Calculated properties

## TiMo2Se6 (P3m1), +5.4% shear strain between [1-100] and [11-20]
r2SCAN+D3(BJ) results
mean distance to the nearest neighbour: 2.518 Å
shortest distance from Se to its first shell of neighbours: 2.514 Å
longest distance from Se to its first shell of neighbours: 2.561 Å

## C7H3ClN2O2 (P-1)
DFT-LDA results
remark: doubtful
hole mass (harmonic mean over directions): 3.490 m_e

## BeZnSeTe (Ima2, no. 46)
HISS results
calculated band gap: 2.75 eV

## Sc6SiTe4S (C2/m, no. 12)
r2SCAN meta-GGA results
mean distance from the Si site to its 6 nearest neighbours: 2.629 Å

## B11 TiAu (P4/nmm, no. 129), uniaxially strained by -1.6% along [001]
r2SCAN meta-GGA results
volume: 16.8 Å³/atom
measured: unstrained TiAu (Pm-3m): volume = 17.23 Å³/atom (diffraction)

## CaTaNO2 (P4/mmm, no. 123)
r2SCAN meta-GGA results
energy of formation: -2.56 eV/atom

## TiNb2Pb (P42/mmc)
HSE06 hybrid DFT results
density of states within about 0.2 eV of the Fermi level: 0.638 states/eV per atom
spin polarisation near the Fermi level: -8.26 %
largest spin moment on one atom: 1.011 μB

## ordered In0.25Ga0.75N (Pmm2, no. 25)
GFN1-xTB (tight binding) results
elastic Debye temperature: 394.3 K

## Ti2NiCd5 (I4/mmm)
GGA-PBEsol results
density of states within about 0.2 eV of the Fermi level: 0.778 states/eV per atom
shear modulus (Hill average): 38.80 GPa
Young's modulus (Hill average): 103.4 GPa
elastic constant C11: 132.8 GPa
elastic constant C12: 87.44 GPa
elastic constant C13: 88.48 GPa

## Hf4TiV (Amm2, no. 38)
HSE06 hybrid DFT results
net moment: 0.62 μB/atom

## LaFe2Ga (P63/mmc, no. 194), spins antiparallel between neighbouring (11-20) planes
r2SCAN meta-GGA results
density of states within about 0.4 eV of the Fermi level: 0.870 states/eV per atom
largest spin moment on one atom: 2.535 μB
energy relative to the ferromagnetic start: 142.2 meV per Fe atom

## LaHf5N4 (C2/m, no. 12)
PET-OMat-S (machine-learned potential) results
lowest optical phonon at the zone centre (negative if imaginary): 92.13 cm⁻¹

## ordered Si0.5Ge0.25Sn0.25 (P2/m, no. 10), +1% equibiaxial strain in (010)
r2SCAN-L results
volume: 24.5 Å³/atom

## C10H4Br2N4S4 (P21/c, no. 14), pressurized to 1 GPa
r2SCAN+rVV10 results
mean electron mass: 1.60 m_e

## C4H4I2ZnN2 (Imma), at 6 GPa
sX-LDA results
calculated smallest direct gap: 1.919 eV

## MgHfNi4 (F-43m), -2.4% biaxial strain in the (001) plane
GGA-PBEsol results
density of states within about 0.2 eV of the Fermi level: 0.664 states/eV per atom
energy relative to the unstrained cell: 12.73 meV/atom
mean in-plane stress, positive in tension: -6.621 GPa

## GeCu3O4 (Pc, no. 7)
r2SCAN meta-GGA results
density of states within about 0.4 eV of the Fermi level: 0.333 states/eV per atom
spin polarisation near the Fermi level: -66.97 %
largest spin moment on one atom: 0.347 μB

## CuSbF6 (P-31c)
MS0 results
calculated band gap: 0.00 eV

## Pb4GeS2Se3 (R-3m, no. 166), -1.5% equibiaxial strain in (11-20)
SevenNet-l3i5 (machine-learned potential) results
energy relative to the unstrained cell: 3.436 meV/atom
mean in-plane stress, positive in tension: -1.364 GPa

## K2PdSe2 (Cmc21, no. 36)
DFT-LDA results
remark: doubtful
hole mass (harmonic mean over directions): 1.558 m_e

## PuRh2Si2 (I4/mmm, no. 139), +1% equibiaxial strain in (100)
GGA-PBEsol results
remark: not the ground state
net moment: 1.06 μB/atom

## Fe3In2B2 (Cmmm, no. 65), spins antiparallel between neighbouring (001) planes
r2SCAN meta-GGA results
net moment: 0.00 μB/atom

## full-Heusler MnFe2Si
LDA+SOC results
density of states within about 0.2 eV of the Fermi level: 1.040 states/eV per atom
largest spin moment on one atom: 2.353 μB
largest orbital moment on one atom, in size: 0.014 μB

## Nb2Ta3Mo4 (P-3m1, no. 164)
HSE06 hybrid DFT results
calculated band gap: 0.00 eV

## CoNiCu4Al4 (Cm, no. 8), pressurized to 1.5 GPa
GGA-PBEsol results
volume: 12.8 Å³/atom

## Y4AlS3 (I4/mmm, no. 139), constrained to the Y4InS3 lattice
HSE06 hybrid DFT results
bulk modulus: 69 GPa

## YScAl2N4 (R3m, no. 160)
SevenNet-l3i5 (machine-learned potential) results
lowest optical phonon at the zone centre (negative if imaginary): 64.36 cm⁻¹

## Pb4ZnS5 (I4, no. 79)
WC results
mean electron mass: 0.26 m_e

## PbI2 (Pnma, no. 62)
DD-RSH-CAM results
calculated band gap: 3.25 eV
measured: PbI2 (P-3m1): band gap = 2.3 eV

## Nb4In3 (I4/mmm, no. 139), constrained to the Nb4Al3 lattice
r2SCAN meta-GGA results
density of states within about 0.2 eV of the Fermi level: 0.629 states/eV per atom

## La2In2Ge2O (I4/mmm, no. 139), constrained to the La2Y2Ge2O lattice
GGA-PBEsol results
bulk modulus: 58 GPa

## TaPt6Pb (Amm2, no. 38)
r2SCAN+SOC results
density of states within about 0.4 eV of the Fermi level: 0.488 states/eV per atom